First-principles data

BeScAlO4 (Pnma) by DD-RSH-CAM -> computed excess of the least direct gap over the band gap by DD-RSH-CAM 0.00 eV
Hf3VC3N (I4_132) by r2SCAN (remark: the magnetic order is undecided) -> largest atomic moment 0.80 μB, magnetisation 0.00 T, size of the spin polarisation at Fermi level 0.00 %, lead of parallel spins over the best other order -3 meV per magnetic atom
ThRu3 (P6_3/mmc) by r2SCAN (remark: the magnetic order is undecided) -> net moment 0.14 μB per atom
FeGaCrO4 (Imma) by r2SCAN+U -> density 5.41 g/cm³, energy above competing phases 2 meV/atom
trimagnesium diborate (Pnnm), ion: Mn2+ by a hybrid's calculation of manganese's light (HSE06 ΔSCF on r2SCAN+U's structure, scaled to measurement) -> energy of Mn²⁺'s emission 1.81 eV
ScNiAs (P-62m) by r2SCAN -> bulk modulus 135 GPa
Bi3InS6 (Ia-3) by r2SCAN+rVV10 -> mean surface energy of the equilibrium shape 0.40 J/m², flatness of the equilibrium shape 1, elongation of the equilibrium shape 1, sphericity of the equilibrium shape 0.94, formation energy of a 5 nm particle -0.392 eV per atom
LiIn7Ge7O24(SO4) (P1), (010)-oriented surface by r2SCAN -> surface energy 1.10 J/m²